Simulation summary

HSE06 predicts that LiMg2GaSe4 (Pmn21) has a calculated smallest direct band-gap energy E_g,dir of 3.49 eV.
r²SCAN predicts that the ordered Mg0.5Cd0.5Se (110) surface (I-42d) has an IP of 6.31 eV.
DD-r²SCANH with spin-orbit coupling predicts that rhombohedral LaAlO3 has a calculated band gap E_g of 6.42 eV. As measured, LaAlO3 (R-3c) has a band gap of 5.6 eV (perovskite).
optB86b-vdW gives Cs2Zr(BO3)2 (R-3m) an average volume per atom of 15.4 Å^3/atom.
HSE06 predicts that Cs2Bi2O5 (P1) has a calculated band gap E_g of 3.38 eV.
r²SCAN predicts that MgHfO3 (R3c) has a r2SCAN phonon thermal conductivity in the a direction at 300 K from Boltzmann transport theory of 11.34 W/mK, a lattice thermal conductivity along the b axis at 300 K (BTE, r2SCAN) of 11.34 W/mK, a c-axis lattice thermal conductivity at 300 K from the Boltzmann transport equation with r2SCAN of 13.55 W/mK, a thermal-conductivity-weighted median phonon mean free path at 300 K from r2SCAN BTE calculations of 71.6 nm, an isotopically pure average lattice thermal conductivity at 300 K (r2SCAN, BTE) of 12.17 W/mK and a r2SCAN BTE 4ph share of heat-carrying phonon scattering at T = 300 K of 4.0 %.
GGA-PBEsol gives the Li6Au (111) surface (Cmcm) a WF of 3.07 eV.
r²SCAN predicts that the (010) surface of TaNbCu2Al2 (Amm2) has a WF of 4.50 eV.
r²SCAN gives Sc3SiTe2 (C2/m) an average volume per atom of 23.9 Å^3/atom.
r²SCAN predicts that the Zr3Ru (110) surface (P4/mmm) has a surface energy σ of 1.69 J m⁻².
HSE06 predicts that Cu2MgSnSe4 (I-4) has a calculated band gap E_g of 0.97 eV.
r²SCAN gives In3S4 (C2/m) an average volume per atom of 22.8 Å^3/atom. Measurements on In3S4 (Fd-3m) find a volume of 22.02 Å³/atom (diffraction).